Within GGA-PBE, Sc4CdPb [P-6m2] is found to have a density of states within about 0.2 eV of the Fermi level of 1.368 states/eV per atom. ScF3 [Pm-3m] was studied in PET-MAD-S 1.6+D3(BJ) (machine-learned potential), where its volume equals 16.3 Å³/atom. Experimentally, ScF3 (Pm-3m) has a volume of 16.15 Å³/atom (300 K, diffraction).